According to LDA, MgGeN₂ [P3m1] (at 6 GPa) has a calculated band gap Eg of 0.4 eV. Measurements on MgGeN2 (Pna21) find a band gap of 4.28 eV (film, optical transmittance). At the PBE0@PBE level, LaBi₂O₄Cl [P4/mmm] shows a calculated band gap Eg of 2.9 eV. Experiment gives LaBi2O4Cl (P21/c) a band gap of 2.79 eV (powder, optical absorption edge).